MACE-MPA-0 (machine-learned potential) run on strontium aluminosilicate (#147) finished: cell volume per atom = 14.1 Å3/atom
r²SCAN run on AgCu2AlO4 (I-42m) finished: magnetic moment = 0.25 μB/atom
r2SCAN+rVV10 run on Au4Fr4SSe3 (#44) finished: cell volume per atom = 35.9 Å3/atom
rVV10 run on HfSn2S5Se (Cm) finished: Voigt–Reuss–Hill shear modulus = 19.31 GPa, Young's modulus E in the Hill approximation = 48.90 GPa, VRH Poisson's ratio = 0.266
PBEsol run on AuBiOTe (#129) finished: elastic stiffness coefficient c33 = 99.89 GPa, elastic stiffness coefficient c44 = 35.00 GPa, VRH Poisson's ratio = 0.308, speed of sound (longitudinal, polycrystalline) = 3.401 km s⁻¹, transverse elastic wave velocity in the polycrystal = 1.792 km s⁻¹, elastic-constant Debye temperature TD = 218.1 K
DD-RSH-CAM run on gamma-nitrogen (N) finished: theoretical lowest direct bandgap = 14.97 eV [observed: N2 (Pa-3): optical gap = 8.5 eV (film, 6 K, VUV absorption)]
r²SCAN run on GeSi5 (I-4m2), -1% uniaxial strain along [110] finished: lowest q = 0 optical phonon frequency ν_opt (minus sign if imaginary) = 122.6 cm-1, κl,avg (300 K) = 69.31 W/m-K, κL perpendicular to c at room temperature = 76.01 W/m-K, mean κ_lat of the monoisotopic crystal at room temperature = 77.25 W/m-K
HSE06 run on Ga6InP7 (#44) finished: cell volume per atom = 21.1 Å3/atom
WC run on RhSn2 (#225), biaxially strained by +2% in the (001) plane finished: DOS within ~0.2 eV of EF = 0.404 states/eV per atom, Fermi-surface average of vF = 7.944 10⁵ m/s, strain-induced change in total energy = 7.986 meV per atom, average in-plane normal stress (+ tensile, − compressive) = 3.027 GPa
PET-MAD-S 1.6 (machine-learned potential) run on Ag2ScInBr6 (R3) finished: lowest q = 0 optical phonon frequency ν_opt (minus sign if imaginary) = 33.04 cm-1
r²SCAN run on CrVO4-type gallium phosphate (#63) finished: Voigt–Reuss–Hill shear modulus = 83.68 GPa, Young's modulus E in the Hill approximation = 205.2 GPa, VRH Poisson's ratio = 0.226, speed of sound (longitudinal, polycrystalline) = 7.307 km s⁻¹, transverse elastic wave velocity in the polycrystal = 4.349 km s⁻¹
r²SCAN run on HgPbS2 (#31), at 1 gigapascals finished: cell volume per atom = 26.7 Å3/atom